{"formula": "hexagonal ordered Ge0.75Si0.25", "sg": "P63mc", "xc": "GGA-PBEsol", "mean atomic volume [Å³ per atom]": 22}
{"formula": "CuAu2Sb2", "sg": "I4/mmm", "xc": "GGA-PBEsol", "enthalpy of formation [eV/atom]": 0.3}
{"formula": "cubic barium strontium zirconium oxide (BaSrZr2O6)", "sg": "Fm-3m", "xc": "GGA-PBE", "mean atomic volume [Å³ per atom]": 15}
{"formula": "rhombohedral Cu4S2SeTe", "sg": "R3m", "xc": "GGA-PBE", "mean atomic volume [Å³ per atom]": 20}
{"formula": "trigonal Zn4TeSSe2", "sg": "P3m1", "case": "(0001) plane strained biaxially by +1%", "xc": "PET-OMAD-S (machine-learned potential)", "E_strain [meV per atom]": 1.662, "average of the two in-plane principal stresses (tension taken as positive) [GPa]": 1.142}
{"formula": "tetragonal titanium cobalt boride (Ti3Co5B2)", "sg": "P4/mbm", "xc": "GGA-PBE", "mean atomic volume [Å³ per atom]": 11, "lab value": "volume = 10.95 Å³/atom (diffraction)"}
{"formula": "tetragonal hafnium tin telluride (HfSnTe4)", "sg": "I-4", "case": "(001) plane strained biaxially by +2.4%", "xc": "PBE0@PBE", "computed energy gap [eV]": 1.6}
{"formula": "tetragonal Au3PTe4", "sg": "I-42m", "xc": "HSEsol", "computed energy gap [eV]": 0.0}
{"formula": "trigonal Co6MgSi4Ge2", "sg": "P3m1", "case": "(0001) plane strained biaxially by -2%", "xc": "SevenNet-l3i5 (machine-learned potential)", "mean atomic volume [Å³ per atom]": 12}
{"formula": "B2NP", "sg": "R3m", "case": "-1.5% biaxial strain in the (0001) plane", "xc": "PET-OMAD-S (machine-learned potential)", "mean atomic volume [Å³ per atom]": 8}
{"formula": "α-SnO", "sg": "P4/nmm", "case": "+1.5% biaxial strain in the (001) plane", "xc": "GGA-PBE", "remark": "doubtful: it includes the strain energy of another functional's geometry", "E_strain [meV per atom]": -1.157}
{"formula": "NbTaC2", "sg": "P4/mmm", "xc": "SevenNet-l3i5 (machine-learned potential)", "frequency of the lowest Γ-point optical mode (negative values denote imaginary frequencies) [cm-1]": 121.8}
{"formula": "trigonal lanthanum lutetium oxide (LaLuO3)", "sg": "P3m1", "case": "(0001) plane strained biaxially by -2.4%", "xc": "HSE06@PBE", "computed energy gap [eV]": 6.0, "lab value": "unstrained LaLuO3 (perovskite, Pnma): optical gap = 5.6 eV"}
{"formula": "chalcopyrite GaAgS2", "sg": "I-42d", "case": "space group Cc before optimization", "xc": "GGA-PBE", "computed smallest direct gap [eV]": 0.931, "lab value": "band gap = 2.7 eV (300 K, thermal gap)"}
{"formula": "hexagonal hafnium nitride (HfN)", "sg": "P63/mmc", "xc": "GGA-PBEsol", "remark": "without LO-TO splitting", "maximum zone-center phonon frequency (no LO-TO splitting) [cm-1]": 672}
{"formula": "cubic Si3As4", "sg": "P-43m", "xc": "HSE", "computed smallest direct gap [eV]": 0.911}